DFT results

Task: estimate the DFT-r2SCAN result for BaZr4Tc2RuSn (space group P4/nmm).
Answer: net magnetization 0.0 μB per atom

Task: estimate the r2SCAN+rVV10 result for Ga2Ge2AsTe (space group R3m).
Answer: ΔH_f -0.3 eV/atom

Task: estimate the DFT-r2SCAN result for cobalt beryllium germanide (Co4Be5Ge) (space group R-3m).
Answer: volume 9 Å³/atom

Task: estimate the DFT-PBEsol result for aluminum titanium niobium oxide (AlTiNbO6) (space group I4).
Answer: ΔH_f -2.9 eV/atom

Q: What does r2SCAN+rVV10 give for potassium iridium antimonide (KIr2Sb2) (space group I4/mmm) (remark: with spin-orbit coupling)?
A: The energy relative to competing phases is 58 meV per atom.

Q: What does DFT-HSE06 give for cobalt vanadium oxide (Co2V2O7) (space group P-1)?
A: The theoretical band-gap energy is 2.7 eV.

Q: What does r2SCAN+U give for T′-phase La2CuO4?
A: The theoretical E_g (direct) is 1.05 eV.

Q: What does DFT-r2SCAN give for Ca2OSe (space group Pmmn)?
A: The calculated density is 3.55 g/cm^3, the energy relative to competing phases is 53 meV per atom and the E_coh per atom is 5.10 eV/atom.

Task: estimate the DFT-r2SCAN result for zinc tantalum oxide (ZnTa2O6) (space group P-31m).
Answer: calculated density 8.35 g/cm^3, energy relative to competing phases 95 meV per atom and E_coh per atom 6.52 eV/atom

Q: What does RPBE give for a (0001) slab of copper zinc titanium nitride (CuZnTi4N3) (space group P3m1)?
A: The energy of oxygen adsorption with the revised Perdew–Burke–Ernzerhof (RPBE) functional is 0.03 eV, the DFT-RPBE CO adsorption energy is -0.72 eV and the RPBE adsorption energy difference ΔE_O − ΔE_CO is 0.75 eV.

Q: What does DFT-r2SCAN give for a (001) slab of tin tungsten oxide (SnWO4) (space group P21/c)?
A: The ionization potential (IP) is 6.7 eV.

Q: What does DFT-HSE06 give for Ca2ZnSn (space group Fm-3m)?
A: The theoretical band-gap energy is 0.0 eV.

Task: estimate the an estimate of Ce³⁺'s light (PBEsol ΔSCF and a learned potential's force constants) result for Ba4Lu3HO7I2 (space group I4mm).
Answer: estimated Ce³⁺ Stokes shift 0.27 eV and est. emission FWHM per band (Ce³⁺ doublet, 300 K) 258 meV

Q: What does DFT-r2SCAN give for silver cadmium gallium telluride (Ag3CdGa2Te6) (space group Pm)?
A: The calculated density is 5.88 g/cm^3, the energy relative to competing phases is 49 meV per atom, the E_coh per atom is 2.70 eV/atom and the DOS(E_F) is 0.34 per eV per atom.

Task: estimate the r2SCAN+U result for copper magnesium oxide (Cu2Mg7O9) (space group I4/mmm) (remark: the magnetic order is undecided).
Answer: net magnetization 0.0 μB per atom

Task: estimate the DFT-r2SCAN result for an alpha-Sr2GeN2(001) slab.
Answer: surface energy 0.5 J/m2